foordite tin niobate was studied in HSE06, where its lattice constant a equals 17.15 Å, its lattice constant b equals 4.873 Å, its lattice constant c equals 5.591 Å, its density equals 5.695 g/cm³, its mean distance to the nearest neighbour equals 1.898 Å and its β of the conventional cell equals 91.70 °. Experimentally, SnNb2O6 (C2/c) has a = 17.12 Å (film, 20 nm, X-ray diffraction, on the paper's own axes).

The Mg_Se defect in trigonal elemental selenium (P3121) (1.85% Mg doping) was studied in r2SCAN+rVV10, where its lattice constant a equals 4.259 Å, its lattice constant c equals 5.037 Å, its mean distance from the doped site to its 2 nearest neighbours equals 2.597 Å and its change in volume per atom equals -1.099 %.

The Cu_Ti defect in monoclinic titanium trisulphide (TiS3) (P21/m) (substitution level 1/8) was studied in rVV10, where its lattice constant a equals 5.091 Å, its lattice constant b equals 3.452 Å, its lattice constant c equals 8.890 Å, its mean distance from the doped site to its 8 nearest neighbours equals 2.688 Å and its change in volume per atom equals 2.161 %.

Sb substituting for W (next to 6 Se) in WMoSeTe3 (P3m1) (25% Sb) was studied in r2SCAN+rVV10, where its lattice constant a equals 3.522 Å, its lattice constant c equals 27.99 Å, its mean distance from the doped site to its 6 nearest neighbours equals 2.786 Å and its change in volume per atom equals 3.030 %.

tetragonal Al2AuMnRh2Ti2 (P-4m2) was studied in r2SCAN, where its lattice constant a equals 4.247 Å, its lattice constant c equals 6.280 Å, its density equals 8.904 g/cm³, its mean distance to the nearest neighbour equals 2.604 Å and its mean distance from Al to its 13 nearest neighbours equals 2.776 Å.

Bi substituting for Sn in Na2CdSnTe4 (I-4) (1 in 4) was studied in r2SCAN, where its lattice constant a equals 7.259 Å, its lattice constant c equals 11.79 Å, its mean distance from the doped site to its 4 nearest neighbours equals 2.939 Å and its change in volume per atom equals 1.258 %.

monoclinic Li2NiO3 (C2/m) was studied in HSE06, where its lattice constant a equals 4.820 Å, its lattice constant b equals 8.340 Å and its lattice constant c equals 4.945 Å. When Li2NiO3 (C2/m) is measured, a = 4.91, b = 8.464, c = 4.978 Å (powder, joint synchrotron X-ray and neutron Rietveld refinement, on the paper's own axes).

tetragonal GeLi2MgS4 (I-4) was studied in HSE06, where its lattice constant a equals 5.622 Å and its lattice constant c equals 10.59 Å.

Within r2SCAN, the Sb_Te defect (site 1 of 6) in monoclinic HgTe3Zn2 (Cm) (substitution level 1/18) is found to have a lattice constant a of 16.49 Å, a lattice constant b of 4.364 Å, a lattice constant c of 10.62 Å, a mean distance from the doped site to its 4 nearest neighbours of 2.662 Å and a change in volume per atom of -0.308 %.

Fe3Ni3Pt (I4mm) was studied in PBEsol, where its lattice constant a equals 2.886 Å, its lattice constant c equals 19.48 Å, its density equals 11.03 g/cm³, its mean distance to the nearest neighbour equals 2.430 Å and its mean distance from Ni to its 8 nearest neighbours equals 2.445 Å.

Within r2SCAN, the Pb_Al defect (site 3 of 3) in tetragonal Al6N8SnZn (P-42m) (substitution level 1/12) is found to have a lattice constant a of 4.542 Å, a lattice constant c of 9.001 Å, a mean distance from the doped site to its 4 nearest neighbours of 2.261 Å and a change in volume per atom of 4.130 %.

Within r2SCAN, the Pd_Ir defect in hexagonal Al3Ir (P63/mmc) (12.5% Pd doping) is found to have a lattice constant a of 4.277 Å, a lattice constant c of 7.744 Å, a mean distance from the doped site to its 11 nearest neighbours of 2.684 Å and a change in volume per atom of 0.301 %.

Within HSE06, monoclinic AlFrPo2 (C2/c) is found to have a lattice constant a of 8.572 Å, a lattice constant b of 13.84 Å, a lattice constant c of 6.777 Å, a density of 6.016 g/cm³, a mean distance to the nearest neighbour of 3.080 Å and a β of the conventional cell of 113.5 °.

Within r2SCAN, CuB2SnO6 (P-1) is found to have a lattice constant a of 4.659 Å, a lattice constant b of 4.695 Å and a lattice constant c of 5.507 Å.

The As_P defect (site 2 of 2) in tetragonal Mg2NaP2Rb (P4mm) (6.25% As doping) was studied in HSE06, where its lattice constant a equals 4.375 Å and its mean distance from the doped site to its 4 nearest neighbours equals 2.668 Å.

Within r2SCAN, the Al_Zn defect in tetragonal AsLa2O2SbZn2 (P4mm) (substitution level 1/8) is found to have a lattice constant a of 4.192 Å, a lattice constant c of 9.242 Å, a mean distance from the doped site to its 8 nearest neighbours of 2.810 Å and a change in volume per atom of 0.305 %.